Within r2SCAN+rVV10, MoPt₂Se₈V in No. 3 (remark: doubtful) is found to have a power reflection coefficient at 589 nm of 42.44 %, a n at 589 nm of 3.776, an optical constant k at λ = 589 nm of 1.852, a n at 193 nm of 1.607 and an optical constant k at λ = 193 nm of 1.564.
Within rVV10, a freestanding sheet of S₄TaW in No. 59 (1-layer) is found to have a cleavage energy Ecl of 0.47 J m-2.
Within rev-vdW-DF2, a (11-20) film of Mg3Pd (about 12 Å thick, with Au for the outermost Mg) is found to have a vacuum work function of 4.90 eV.
Within PET-OMat-S (machine-learned potential), In₂Ni₆SbSn₃ in No. 25 is found to have a Voigt–Reuss–Hill shear modulus of 51.17 GPa, a VRH-averaged elastic modulus E of 133.7 GPa, a νH of 0.307, a longitudinal sound velocity vl (polycrystalline) of 4.675 km s⁻¹, a vt (polycrystal) of 2.468 km s⁻¹ and a ΘD (elastic) of 316.7 K.
The (10-10) surface of La3Rh2NiSn3 in P-62m (12.9 Å film) was studied in HSE, where its vacuum work function equals 2.48 eV.
Within r2SCAN+D3(BJ), a (101)-oriented surface of LiLuS₂ in No. 141 (film thickness 9.5 Å) is found to have a specific surface energy of 0.76 J m-2.
Silver incorporated on the iron sublattice (next to 4 B, 8 Co, 1 Fe and 2 Ni) in B₄Co₄Fe₃Ni in No. 35 (1 out of 9) was studied in r²SCAN, where its substitution energy E_sub equals 2.76 eV.
Within AM05, a (100)-oriented surface of Al₃Pt in No. 62 (film thickness 10.2 Å) (remark: doubtful: it includes the strain energy of another functional's geometry) is found to have a specific surface energy of 1.83 J m-2.
Within GGA-PBEsol, a (100)-oriented surface of SnTi₃ in No. 139 (film thickness 8.0 Å) is found to have a specific surface energy of 1.79 J m-2.
Within rev-vdW-DF2, palladium incorporated on the iridium sublattice in Br₃IrTe₆ in No. 167 (1 out of 4) is found to have a theoretical width of the largest electronic gap close to EF of 0.877 eV and a theoretical energy gap between occupied and unoccupied states of 0.000 eV.
A (100)-oriented surface of F₂IKO₂ in No. 29 (film thickness 4.1 Å) was studied in HSE, where its specific surface energy equals 0.16 J m-2.
Within PBEsol+SOC, a (010)-oriented surface of C₂UW in No. 62 (film thickness 8.0 Å) is found to have an electronic density of states near the Fermi level (within about 0.2 eV) of 1.603 states/eV per atom.
Within DD-RSH-CAM, a neutral yttrium vacancy in N₂OTaY in No. 26 (40 atoms/cell) (remark: doubtful) is found to have a theoretical width of the largest electronic gap close to EF of 2.213 eV. Experimentally, undoped N2OTaY (alloy, Pnma) has a band gap of 2.1 eV (diffuse reflectance).
N substituting for C (site 4 of 5) in Ta3NbC4 in R-3m (4.17% N) was studied in HSE12, where its electronic density of states near the Fermi level (within about 0.4 eV) equals 0.251 states/eV per atom.
MgPdPt₆ in No. 225 was studied in HSE, where its electronic density of states near the Fermi level (within about 0.4 eV) equals 0.734 states/eV per atom.
Within GGA-PBEsol, a (110)-oriented surface of FeHf₄Si in No. 124 (film thickness 9.0 Å) is found to have a vacuum work function of 3.29 eV.
A (100)-oriented surface of CdSn₂Te₃ in No. 139 (film thickness 4.4 Å) was studied in PET-MAD-S 1.6 (machine-learned potential), where its specific surface energy equals 0.14 J m-2.
Within GGA-PBEsol, CGeSi₂ in No. 25 is found to have an electronic density of states near the Fermi level (within about 0.4 eV) of 0.170 states/eV per atom.
Fe₃Ni₈ in No. 12 was studied in GGA-PBEsol, where its volume equals 10.6 Å^3/atom.
As₂Ga₅InN₃P in No. 8 was studied in HSE, where its electronic density of states near the Fermi level (within about 0.4 eV) equals 0.084 states/eV per atom.
Within LDA, a (100)-oriented surface of Cu₂SnTe₃ in No. 44 (film thickness 8.6 Å) is found to have a vacuum work function of 5.19 eV.
Within GGA-PBEsol, a freestanding sheet of Se₄Sn₃ is found to have an electronic density of states near the Fermi level (within about 0.4 eV) of 0.443 states/eV per atom.
Rb substituting for K (next to 6 Br) in K5HBr4 in I4/mmm (1 in 15) was studied in GGA-PBEsol (remark: doubtful: it relaxed to a cell whose proportions differ from the given one's by over 8%), where its theoretical width of the largest electronic gap close to EF equals 3.041 eV and its theoretical energy gap between occupied and unoccupied states equals 3.041 eV.
Within GGA-PBEsol, a neutral cobalt vacancy (14-fold site) in AlCoFe in No. 156 (36 atoms/cell) is found to have an electronic density of states near the Fermi level (within about 0.4 eV) of 0.818 states/eV per atom, a spin polarization P close to the Fermi level of 2.34 %, a net magnetic moment of the simulation cell (spin only) of 24.79 μ_B and a largest atomic spin magnetic moment of 2.499 μ_B.